Computed values

formula	space group	theory	enthalpy of formation [eV atom⁻¹]	lab value
Hf6Zr8Pd7	I4/mmm	DFT-PBEsol	-0.5	-
MgBe2Al2N4	P-3m1	DFT (r2SCAN)	-1.3	-
orthorhombic CaZrO3	Pnma	DFT (r2SCAN)	-3.6	formation enthalpy -1776 kJ/mol, or -3.682 eV/atom (powder, 298.15 K, hydrofluoric acid solution calorimetry)
Ba2CuIrO6	I4/m	r2SCAN+U	-1.9	-
Ag20Bi3RuF32	I-42m	DFT (r2SCAN)	-1.5	-
Ba3Mg4Ir4	I4/mmm	r2SCAN+rVV10	-0.2	-
Ni4Re2O11	P321	r2SCAN+U+rVV10	-1.4	-
BaNbO3	P23	DFT (r2SCAN)	-2.9	-
Ca2TaSbO7	P-4m2	DFT (r2SCAN)	-2.8	-
K4Mo2O6S2·3H2O	C2/c	DFT (r2SCAN)	-1.6	-
SrZnOTe	P63mc	HSEsol	-1.8	-
W24N47F	C2	r2SCANh	-0.3	-